Simulation summary

HSE12s run on BaSrPo2 (space group P4/mmm) finished: calculated band gap = 2.08 eV
WC run on RuAl2 (space group I4/mmm), (001) facet, d_slab = 4.2 Å finished: calculated band gap = 0.00 eV; vs measured: bulk RuAl2 (Fddd): band gap = 0.3 eV (polycrystal, 95% dense, Arrhenius fit of resistivity above 500 K)
DFT (PBEsol) run on In5NAsPSb2 (space group Pm) finished: calculated band gap = 0.00 eV
hybrid DFT (HSE06) run on HoOH (space group F-43m) finished: calculated band gap = 4.05 eV